DFT results

| Compound | Symmetry | Case | Functional | Remark | Result | experiment |
|---|---|---|---|---|---|---|
| orthorhombic MgFeO₄ | No. 63 | - | Boltzmann equation in r2SCAN | without scattering by spins | ratio of the best direction's lattice thermal conductivity to the worst's at 300 K by the Boltzmann equation in r2SCAN 1.70; lattice thermal conductivity in its worst direction at 300 K by the Boltzmann equation in r2SCAN 7.16 W/(m K); mean lattice thermal conductivity at 300 K by the Boltzmann equation in r2SCAN 8.96 W/(m K); mean lattice thermal conductivity in r2SCAN at 300 K in grains of 50 nm 5.6 W/(m K) | - |
| rhombohedral Sc₃S₂ | No. 166 | start: r²SCAN | G0W0 from r2SCAN | - | lifetime of electrons at 2 eV by G0W0 3.5 fs; inelastic mean free path of electrons at 2 eV by G0W0 1.0 nm; lifetime of holes at 2 eV by G0W0 1.3 fs; inelastic mean free path of holes at 2 eV by G0W0 0.3 nm; inelastic mean free path of electrons at 5 eV by G0W0 0.4 nm | - |
| DyFeO₃ orthoferrite | - | (121) surface plane | r2SCAN+U | 4f levels left out | ionization energy 6.06 eV | - |
| alpha-quartz GeO₂ | - | - | r2SCAN+rVV10 | - | volume 13.2 Å³/atom | volume 13.53 Å³/atom (diffraction) |
| tetragonal Pt₂GeO₆ | No. 136 | - | r2SCAN | - | net moment 0.00 μB/atom | - |
| rhombohedral MgCN₂ | No. 166 | temperature: 900, bands: hse06, carriers: holes, doping: 19 | perturbation theory (r2SCAN) | - | electronic permittivity, as AMSET was given it 3.2 | - |
| CdZnTeSe | R3m | (01-15) surface | r2SCAN+rVV10 | may be polar | surface energy 0.61 J/m2 | - |
| AcAlO3 | Pm-3m | - | r2SCAN | - | shear modulus 135 GPa; Young's modulus 331 GPa | - |
| hexagonal RaAl₂O₄ | No. 182 | - | r2SCAN | - | bulk modulus 93 GPa | - |
| Sc6Fe2Tl | Immm | (100) surface | r2SCAN | - | surface energy 1.24 J/m2 | - |
| monoclinic Zr₃Ni₄As₄ | No. 6 | - | PBEsol | - | density 7.74 g/cm³; energy above competing phases 46 meV/atom; states at Fermi level 0.25 per eV per atom | - |
| orthorhombic Mn₂FeGa₃ | No. 64 | (011) surface plane | r2SCAN | - | surface energy 1.62 J/m2 | - |
| rhombohedral Ni₂FeTi₃(PO₄)₆ | No. 146 | - | r2SCAN+U | the magnetic order is undecided | largest atomic moment 3.47 μB; magnetisation 0.00 T; lead of parallel spins over the best other order -2 meV per magnetic atom | - |
| tetragonal Ba₃Hf₂O₇ | No. 139 | - | r2SCAN | - | electronic permittivity 4.16; lowest optical vibration at Γ 64 cm⁻¹; highest vibration at Γ, with the longitudinal shift 685 cm⁻¹; mean frequency of the polar vibrations 150 cm⁻¹ | - |
| pseudowollastonite-type SrSiO₃ | - | - | a fit to the RPA's screening (on r2SCAN's bands) | - | inverse range of the screening 1.38 Å⁻¹ | - |
| Cs2PdAs2 | Cmcm | - | r2SCAN+rVV10 | - | density 5.23 g/cm³; energy above competing phases -73 meV/atom; cohesive energy 3.08 eV/atom | - |